Computed values

At the LDA level, Zr substituting for Ti (8-fold site) in Ge3OTi5 (space group P63/mcm) (on 1 of 20 sublattice sites) shows a N(E) within ~0.4 eV of EF of 0.595 states/eV per atom.

At the PBEsol level, Pb substituting for As in a sheet of AsP (1 in 16) (remark: doubtful: a missing or small moment may come from starting with too little spin, or none) shows a work function of 5.4 eV.

At the MS-PBEl level, N substituting for O in NaPt3O4 (space group Pm-3n) (1 in 16) (remark: doubtful: it includes the strain energy of another functional's geometry) shows a substitutional energy of 2.4 eV.

According to r²SCAN, Pt substituting for Cu in B2 CuPd (space group Pm-3m) (on 1 of 16 sublattice sites) (remark: doubtful) has a N(E) within ~0.4 eV of EF of 0.927 states/eV per atom.

According to r²SCAN+rVV10, Cl substituting for Se (site 2 of 5) in TaSn4Se10 (space group P-3m1) (1 in 30) has a substitutional energy of -0.7 eV.

According to rev-vdW-DF2, a freestanding sheet of orthorhombic Sb2Se3 (space group Pnma) (layer number N = 1) has an ionization potential of 5.4 eV. In the lab, Sb2Se3 (orthorhombic, Pbnm setting, Pnma) shows an ionisation energy of 5.13 eV ((100) face, XPS valence band edge and secondary electron cut-off).

According to HSE06, Te substituting for S in Ag2HgSiS2Se2 (space group Fmm2) (1 in 8) (remark: doubtful: it includes the strain energy of another functional's geometry) has a substitutional energy of 0.6 eV.

At the HSE06 level, the NiRu (11-20) surface (space group P3m1) (d_slab = 3.9 Å) (remark: doubtful: it includes the strain energy of another functional's geometry) shows a γ_surf of 2.1 J/m².

At the rVV10 level, Cr substituting for Bi (next to 3 Bi) in sulphotsumoite (Bi3STe2) (on 1 of 18 sublattice sites) shows a lattice parameter a of 4.374 Å, a lattice parameter c of 23.62 Å, a ⟨dNN⟩ (dopant site, 3-fold coordination) of 2.938 Å and a ΔV/V (per-atom volumes) of -2.166 %.

At the HSE06 level, the Cu2O5Y2 (010) surface (space group C2/m) (d_slab = 7.8 Å) (remark: doubtful: it includes the strain energy of another functional's geometry) shows a γ_surf of 1.0 J/m².

According to PBEsol, the (101) surface of Ru2PtAl3 (space group P4/mmm) (11.4 Å film) has a work function of 4.0 eV.

At the GFN1-xTB (tight binding) level, CSi8Sn (space group Cm) shows a G_Hill of 44.81 GPa, a Hill-averaged Young's modulus of 115.2 GPa, a highest Gamma-point phonon wavenumber of the calculated cell of 597.9 cm-1, an E_mix (ref. SnSi4 and CSi4, both Imm2) of 26.72 meV per atom, a Poisson's ratio (Hill) of 0.286 and a longitudinal sound speed in the polycrystalline material of 7.116 km s⁻¹.

According to PBEsol, the Bi2CoTi4 (101) surface (space group I4/mcm) (d_slab = 6.5 Å) has a N(E) within ~0.2 eV of EF of 1.198 states/eV per atom.

According to HSE06, Cr substituting for In in InGaZnO4 (space group R3m) (1 in 4) has a calculated widest gap in the density of states around EF of 3.108 eV, a calculated gap between the highest occupied and lowest unoccupied levels of 3.108 eV, a total spin moment per cell of 3 μB and a max. atomic spin moment ms of 2.693 μB. When undoped InGaZnO4 (R-3m) is measured, the band gap is 3.5 eV (single crystal).

According to PBEsol, K2TeBr4I2 (space group C2/m) has a heat of formation of -1.1 eV/atom.

At the r²SCAN level, Cs2PoAt6 (space group Fm-3m) shows a heat of formation of -1.1 eV/atom.

At the r²SCAN level, HfMoSb4 (space group Cm) shows a lattice parameter a of 10.31 Å, a unit cell dimension b of 3.669 Å, a lattice parameter c of 8.439 Å, a ρ of 9.118 g cm⁻³, a mean distance to the closest neighbouring atom of 2.857 Å and a conventional unit-cell parameter β of 119.7 °.

At the HSE06 level, Sn substituting for Ti (site 2 of 3) in Ti3TaGa2N2 (space group P3m1) (1 in 12) shows a N(E) within ~0.4 eV of EF of 0.340 states/eV per atom.

At the r²SCAN+D3(BJ)-ATM+SOC level, the (001) surface of KICl2 (space group C2/c) (8.7 Å film) shows an electron affinity (EA) of 4.0 eV.

According to HSEsol, Ca2Mg6Y (space group P6/mmm) has a N(E) within ~0.4 eV of EF of 0.663 states/eV per atom.

According to MACE-MPA-0 (machine-learned potential), AuAg2S2 (space group I4/mmm) has an elastic constant C44 of 1.71 GPa and a Poisson's ratio (Hill) of 0.392.

According to r²SCAN, a neutral vacant Mn site in GaMnRuTa (space group F-43m) (simulation box of 32 atoms) has a N(E) within ~0.4 eV of EF of 0.491 states/eV per atom, a spin polarisation of the electronic states near the Fermi level of -76.18 %, a total spin moment per cell of 8.69 μB and a max. atomic spin moment ms of 3.457 μB.

According to MACE-MPA-0 (machine-learned potential), Ge2STe (space group R3m) has a mean atomic volume of 25 Å³ per atom.

According to MACE-MPA-0 (machine-learned potential), the Cu2GeO3 (010) surface (space group Cc) (d_slab = 5.3 Å) has a γ_surf of 0.7 J/m².